Crystal, Symmetry, System, Method, Remark, Result, measured
B19 MoRh, -, "uniaxial [010] strain of +2.4%, laterally clamped", r2SCAN, doubtful, energy relative to the unstrained cell 13.15 meV/atom, -
Cu2ZnICl3, Cm, -, PBEsol, -, volume 23.2 Å³ per atom, -
In2Ga5P3As4, R3m, -, r2SCAN, -, mean electron effective mass 0.07 electron masses, -
ordered AlSb0.625As0.375, #146, -, r2SCAN, -, highest zone-centre vibration of the computed cell 339.4 cm⁻¹; energy of mixing from AlAs and AlSb in the Pa-3 structure 31.03 meV/atom, -
LaNi4Zn, #65, -, LDA (VWN), -, density of states within about 0.2 eV of the Fermi level 0.666 states/eV per atom, -
PtCu2Al4, #65, -, r2SCAN, -, density 7.023 g/cm³; mean distance to the nearest neighbour 2.519 Å; lattice constant a 6.065 Å; lattice constant b 8.181 Å; lattice constant c 4.099 Å; mean distance from the Pt site to its 12 nearest neighbours 2.684 Å, -
RbLaS2, #160, -, PET-MAD-S 1.6 (machine-learned potential), -, mean lattice thermal conductivity at 300 K 2.416 W/(m K); lattice thermal conductivity across the c axis at 300 K 3.008 W/(m K); lattice thermal conductivity along the c axis at 300 K 1.232 W/(m K); mean lattice thermal conductivity at 300 K with a single isotope of each element 2.428 W/(m K), -
TaAl3, #123, -, HSE06, -, volume 16.6 Å³ per atom, "TaAl3 (I4/mmm): volume = 15.75 Å³/atom (293 K, diffraction)"
Rb2AcYTeS3, #6, -, PET-MAD-S 1.6 (machine-learned potential), -, bulk modulus 36 GPa, -
CaNbB4, #191, -, r2SCAN, -, formation energy -0.59 eV per atom, -
ordered Sr0.25Ca0.75Te0.75S0.25, #38, -, PBEsol, -, formation energy -1.77 eV per atom, -
Ba2Ta2O7, #12, -, PBEsol, -, lowest optical phonon at the zone centre (negative if imaginary) 66.90 cm⁻¹; mean electronic relative permittivity 3.383; long-wavelength refractive index (mean over directions) 1.839, -
Bi3GaSe6, #160, -, r2SCAN+D3(BJ)+SOC, -, volume 26.9 Å³ per atom, -
MgPd5, #65, biaxially strained by +1.2% in the (001) plane, AM05, -, volume 14.7 Å³ per atom, -
ordered Pb2Cd0.5Hg0.5S2Se, #1, -, PET-OMat-S (machine-learned potential), -, volume 28.1 Å³ per atom, -
InAlBSb3, #8, -, LDA, doubtful: it includes the strain energy of another functional's geometry, formation energy 0.18 eV per atom, -
LiBaScAs2, #119, -, PBEsol, -, mean electron effective mass 0.33 electron masses, -
ordered Ga0.25Al0.75Sb0.25As0.75, #160, "uniaxial [1-100] strain of -3.6%, laterally clamped", r2SCAN, without LO-TO splitting, highest zone-center phonon frequency 381 cm⁻¹, -
Sr4ZnO5, I4, -, r2SCAN, -, volume 15.9 Å³ per atom, -
Al3As2N, Cmc21, -, PET-OMat-S+D3(BJ) (machine-learned potential), -, formation energy -0.67 eV per atom, -
VS2, R3m, -, HSE06+D3(BJ), without LO-TO splitting, highest zone-center phonon frequency 484 cm⁻¹, "VS2 (P-3m1): highest zone-centre phonon = 390 cm⁻¹ (powder, 5 K, far-infrared absorption in a CsI pellet)"
ordered ZrS0.4Se1.2Te0.4, #156, -, optB88-vdW, -, calculated band gap 0.00 eV, -
ordered Cd0.8Zn0.2Se0.2Te0.8, #119, -, PET-MAD-S 1.6 (machine-learned potential), -, bulk modulus 41 GPa, -
Ca8AgPd3, P422, -, r2SCAN+D3(BJ)-ATM, -, calculated band gap 0.00 eV, -